First-principles data

Crystal; Space group; System; Functional; Remark; Result; expt.
scandium ruthenium phosphide ScRu₂P₂; I4/mmm; neutral ruthenium-site vacancy, 25-atom cell, from the pure elements; PBEsol; -; E_f 1.7 eV; -
gold aluminum selenide AuAlSe₂; C2/m; -; HSE06; -; "a-axis lattice constant 6.515 Å; length of lattice vector b 3.762 Å; c-axis length 7.814 Å; crystal density 6.896 g/cm³; mean NN distance 2.450 Å; average bond length from Se to its 4 closest atoms 2.516 Å"; -
V₅CAs₃; P6₃/mcm; substitutional manganese impurity at the vanadium site (8-fold site), 1 in 20; r2SCAN; -; energy of substitution 0.4 eV; -
sodium indium oxide Na₅InO₄; Pmmn; (010) facet, 15.2 Å film; HISS; -; IP 4.9 eV; -
ScFe6Ge4; R-3m; (0001) surface, 6.5 Å film; PBEsol+DMFT; not the ground state; computed electronic band gap 0.0 eV; -
Y-Zn-Sn compound YZnSn₂; P4/nmm; (100) facet, 4.3 Å film; optB88-vdW; -; DOS near EF (about ±0.2 eV) 0.787 states/eV per atom; -
B-type Y₂O₃; -; substitutional tantalum impurity at the yttrium site (site 2 of 3), 1 in 18; r2SCAN; -; "computed largest gap near EF 3.608 eV; computed energy of the lowest unoccupied state relative to the highest occupied state 0.670 eV"; undoped Y2O3 (Ia-3): band gap = 5.6 eV (approximate)
Ti-Pt compound TiPt₅; Cmmm; (100) facet, 7.7 Å film; PBEsol; -; E_surf 2.5 J m⁻²; -
MgBeSi₂As₄; I4̄; substitutional tin impurity at the silicon site (site 2 of 2), 1 in 16; SCAN+rVV10; doubtful: it includes the strain energy of another functional's geometry; energy of substitution 0.1 eV; -
Mn-Cr-Pt compound MnCr₃Pt₁₂; Im3̄m; -; r2SCAN; -; net magnetization 0.8 μB per atom; -
calcium nickel oxide Ca₄NiO₆; R3̄c; substitutional cobalt impurity at the nickel site, 1 in 4; HSE06; doubtful; computed largest gap near EF 2.722 eV; -
RuSbAs; P21/c; (010) surface, 6.4 Å film; HSE06; -; IP 5.2 eV; -
Ba₂Ag₃Se₂S₂; I4/mmm; -; SevenNet-l3i5 (machine-learned potential); -; "arithmetic mean of the Voigt and Reuss shear moduli 15.36 GPa; modulus of elasticity (Hill average) 40.91 GPa; elastic stiffness coefficient c11 89.51 GPa; elastic stiffness coefficient c12 22.37 GPa; elastic stiffness coefficient c13 28.99 GPa; elastic stiffness coefficient c33 43.22 GPa"; -
RhIn2; P-62m; (10-10) surface, 12.8 Å film; N12; doubtful: it includes the strain energy of another functional's geometry; E_surf 1.1 J m⁻²; -
Hf-Au compound HfAu₅; C2/m; (100) facet, 8.8 Å film; BEEF-vdW; -; DOS near EF (about ±0.2 eV) 0.494 states/eV per atom; -
SrAg2GeS4; I222; -; GW (G0W0 from HSE06); -; computed electronic band gap 1.7 eV; SrAg2GeS4 (tetragonal Ag2BaGeS4 type, I-42m): band gap = 1.73 eV (powder, diffuse reflectance)
indium aluminum antimonide InAl₂Sb₃; C2; (100) facet, 20.0 Å film; PBEsol; -; IP 4.7 eV; -
Ga₃NPAs; P3m1; neutral arsenic-site vacancy (site 1 of 2), 36-atom cell, from the pure elements; PET-OMat-S+D3(BJ) (machine-learned potential); -; E_f 1.6 eV; -
Ni5Cu3In4; P2/m; neutral Cu vacancy (next to 2 Cu, 4 In and 6 Ni), 24-atom cell, from the pure elements; r²SCAN-L; doubtful: it includes the strain energy of another functional's geometry; E_f 0.8 eV; -
Pd11In5; P2/m; -; SCAN+rVV10; -; DOS near EF (about ±0.4 eV) 0.382 states/eV per atom; -
rubidium gold cadmium sulfide RbAuCdS₂; Pcca; (001) facet, 10.4 Å film; vdW-DF3-opt1; -; electron affinity (EA) 3.3 eV; -
lead tin selenide PbSnSe₂; R3̄m; (112̄0) facet, 10.6 Å film; r2SCAN; -; work function φ 4.1 eV; -
NpH2; Fm-3m; (111) surface, 11.8 Å film; PBEsol; not the ground state; "film thickness t from the outermost nuclear positions 10.64 Å; shortest interatomic distance d_min 2.179 Å"; -
D022 VPt₃; -; substitutional scandium impurity at the platinum site (site 2 of 2), 1 in 27; HISS; -; "DOS near EF (about ±0.4 eV) 0.444 states/eV per atom; spin polarization near EF 29.16 %; total magnetization of the cell 13.77 μ_B; maximum local spin moment 2.071 μ_B"; -